DFT (r2SCAN) predicts that the (010) surface of NbMo2 (space group Fmmm) (4.5 Å film) has a work function of 4.49 eV. WC gives TiGeSi (010) (space group Fdd2) (8.6 Å film) a work function of 3.88 eV. DFT (r2SCAN) gives the (001) surface of In (space group I4/mmm) (15.7 Å film) a work function of 3.99 eV. In the lab, In (tetragonal, In type, I4/mmm) shows a work function of 4.08 eV. DFT (r2SCAN) gives a 2D slab of graphite (C) (space group P6_3/mmc) (4 layers) (remark: doubtful) a work function of 4.39 eV. Measurements on C (graphene, P63/mmc) find a work function of 4.34 eV (monolayer, film). DFT-PBE gives ordered PbSe0.5Te0.5 (11-20) (space group R-3m) (6.6 Å film) a work function of 4.28 eV. DFT-PBE gives MgPb (11-20) (space group R-3m) (7.1 Å film) a work function of 3.52 eV. DFT-PBEsol predicts that the (010) surface of NbW3 (space group Cmmm) (6.7 Å film) has a work function of 4.88 eV. DFT-PBE predicts that B20 CrSi (001) (6.9 Å film) (remark: doubtful) has a work function of 4.31 eV. When CrSi (P213) is measured, the work function is 3.47 eV (298 K). DFT-PBEsol predicts that C49 ZrSi2 (110) (14.3 Å film) has a work function of 3.16 eV. Measurements on ZrSi2 (Cmcm) find a work function of 3.95 eV. r2SCAN+rVV10 predicts that Li2Pt3B (001) (space group P4_332) (5.1 Å film) has a work function of 4.44 eV. DFT-PBE gives a 2D slab of HfVS4 (space group C2/m) (2 layers) a work function of 5.86 eV. DFT-PBEsol gives TiW2 (11-20) (space group P-3m1) (8.9 Å film) a work function of 4.70 eV. DFT-PBEsol gives NbO (110) (space group Pm-3m) (16.8 Å film) a work function of 3.36 eV. DFT-PBE gives CrB-type NiB (100) (7.2 Å film) a work function of 5.03 eV. DFT (r2SCAN) gives LuAu2In (110) (space group Fm-3m) (9.8 Å film) a work function of 4.15 eV. DFT-PBE predicts that ordered Hf0.5Ti0.5N (100) (space group P4/nmm) (6.3 Å film) has a work function of 3.46 eV. DFT (LDA) gives the (110) surface of CoAl3 (space group P4/mmm) (3.9 Å film) a work function of 4.64 eV. DFT-PBEsol predicts that a slab cut parallel to the (10-10) plane of TaMo3N4 (about 7 Å thick, with P for the outermost N) has a work function of 5.04 eV. DFT (LDA) gives a (0001) film of TaSi2 (about 9 Å thick, with As for the outermost Si) a work function of 4.57 eV. DFT-PBE predicts that inverse Heusler Mn2CoSi (110) (space group F-43m) (7.9 Å film) (remark: doubtful) has a work function of 4.66 eV. r2SCAN+rVV10 predicts that Ti3CN2 (001) (space group I4/mmm) (12.7 Å film) has a work function of 2.97 eV. PW91 predicts that the (111) surface of PdPt3 (space group Pm-3m) (11.4 Å film) has a work function of 5.61 eV. DFT-PBE predicts that the Bi_Pt defect in a sheet of PtSe2 (25% Bi) has a work function of 4.93 eV. DFT-PBEsol predicts that B1 HfN (001) (4.5 Å film) has a work function of 2.90 eV. Measurements on HfN (Fm-3m) find a work function of 3.7 eV.